DFT results

crystal & symmetry & system & method & remark & result & measured \\
\hline
trigonal LiCr(TeO3)2 & P3, #143 & (11-22) surface & r2SCAN+U & may be polar & surface energy γ 0.77 J m-2 & - \\
tetragonal TaBO4 (tantalum borate) & I41/amd, #141 & temperature: 300 & Boltzmann equation in the hybrid HSE06 & - & average lattice thermal conductivity at 300 K from the Boltzmann transport equation (HSE06) 48.47 W/(m K); smallest principal value of the lattice thermal conductivity tensor at 300 K (HSE06) 44.8 W/(m K); HSE06 Boltzmann-transport lattice thermal conductivity anisotropy (highest/lowest direction) at 300 K 1.25; mean relative phonon linewidth at 300 K (BTE, HSE06) 0.62 %; coherence (tunnelling) conductivity normalised to total κL at 300 K (HSE06 + BTE) 0.94 % & - \\
2H-WS2 & P63/mmc & temperature: 300 & r2SCAN+rVV10 & - & κph ∥ c (300 K, BTE, r2SCAN) 1.91 W/(m K); ΔκL/κL from natural to isotopically pure composition (r2SCAN+vdW, 300 K) 32.9 % & thermal conductivity = 1.7 W/(m K) (along c, 295 K) \\
GeSbTe3 & R-3 & carriers: both & HSE06 with spin-orbit coupling where it matters, averaged at 300 K, over all directions & - & ⟨mh*⟩ (HSE06) 0.58 m0 & - \\
monoclinic ZrSe3 (zirconium triselenide) & P21/m, #11 & - & r2SCAN+rVV10 & - & computed direct band gap 0.90 eV & - \\
orthorhombic SrScCrO4 & Pnma, #62 & - & r²SCAN & - & calculated density 5.05 g/cm³; cohesive energy per atom 6.08 eV per atom & - \\
hexagonal Ni6Si2B & P-62m, #189 & - & r²SCAN & - & rigidity modulus 87 GPa; Young modulus 232 GPa & - \\
LaB12 & Fm-3m & - & r²SCAN & - & calculated density 3.13 g/cm³; energy relative to competing phases 104 meV per atom; cohesive energy per atom 6.25 eV per atom; total density of states (TDOS) at EF 0.12 per eV per atom & - \\